HfSe$_2$ (hafnium diselenide), two-dimensional structure by DFT (PBEsol) -> mean NN distance 2.654 Å, thickness excluding van der Waals radii 3.139 Å, cell length a 3.707 Å, average Se-site bond length (3 nearest neighbors) 2.654 Å
HfZrSe$_2$Te$_2$ (Pm), +1% uniaxial strain along [010] by PBE+D3(BJ) -> calculated band gap 0.00 eV
In$_2$AlP$_2$Sb (Imm2), -2% biaxial strain in the (001) plane by PBE0 -> calculated band gap 1.77 eV
Co$_3$NiFe$_4$ (Im-3m) by DFT (PBE) -> E$_{form}$ -0.02 eV atom⁻¹
MnFe4Co2 (Fmm2), -0.8% biaxial strain in the (001) plane by DFT (PBE) -> density of electronic states g(E) within roughly 0.2 eV on either side of the Fermi level 0.978 states/eV per atom, spin polarisation in the vicinity of the Fermi level -4.19 %, maximum atom-resolved spin moment 2.642 Bohr magnetons, energy difference ΔE with respect to the unstrained lattice 1.761 meV/atom, average in-plane stress (tensile positive) -3.214 GPa
In$_2$PSb (P3m1) by DFT (PBE) (remark: without LO-TO splitting) -> ω$_{max}$(Γ) 279 cm⁻¹
Y$_2$ScAlN$_4$ (R3m) by DFT (r2SCAN) -> E$_{form}$ -1.72 eV atom⁻¹
In$_3$GaO$_6$ (R3), +1% biaxial strain in the (0001) plane by DFT (PBE) -> atomic volume 12.5 Å³ per atom
SrTiO$_3$ (strontium titanate) (Amm2), on the lattice of BaTiO3 by PBE0 -> calculated E$_g$^dir 5.148 eV [experimental value: unstrained SrTiO3 (cubic perovskite): smallest direct gap = 3.75 eV (Γ-Γ)]
Mg$_3$Au (P6$_3$/mmc) by DFT (PBE) -> atomic volume 19.3 Å³ per atom [experimental value: volume = 19.72 Å³/atom (diffraction)]
BaHgF4 (R-3m) by DFT (PBEsol) (remark: without LO-TO splitting) -> ω$_{max}$(Γ) 319 cm⁻¹
NaCl-type yttrium monosulfide by DFT (r2SCAN) -> E$_{form}$ -2.28 eV atom⁻¹